Computed values

* monoclinic tantalum diarsenide (C2/m, No. 12), under biaxial strain of -2% in the (001) plane: PET-OMat-S+D3(BJ) (machine-learned potential) strain energy 13.60 meV atom⁻¹, average in-plane normal stress (+ tensile, − compressive) -6.268 GPa
* hexagonal germanium (P6/mmm, No. 191): DFT (LDA) mean atomic volume 18 Å3/atom [lab value: Ge (Fd-3m): volume 22.64 Å³/atom (298 K, diffraction)]
* MgLa3N (Pmmm), -3% biaxial strain in the (010) plane: DFT-r2SCAN mean atomic volume 27 Å3/atom
* rhombohedral In3Ga4Sb4As3 (R3m, No. 160): SevenNet-l3i5 (machine-learned potential) mean atomic volume 30 Å3/atom
* rhombohedral KYS2 (R-3m, No. 166), at the lattice parameters of KLaS2: DFT-r2SCAN K_0 27 GPa
* tetragonal TaW6Al (P4/mmm, No. 123): rSCAN DOS within ~0.2 eV of E_F 0.699 states/eV per atom
* monoclinic MoZrW2C4 (P2/m, No. 10): HISS calculated bandgap 0.0 eV
* cubic nickel ditelluride (Pa-3, No. 205), at the lattice parameters of PdTe2: PET-MAD-S 1.6 (machine-learned potential) K_0 34 GPa [lab value: unstrained NiTe2 (P-3m1): bulk modulus 53.3 GPa (synchrotron powder XRD at room temperature)]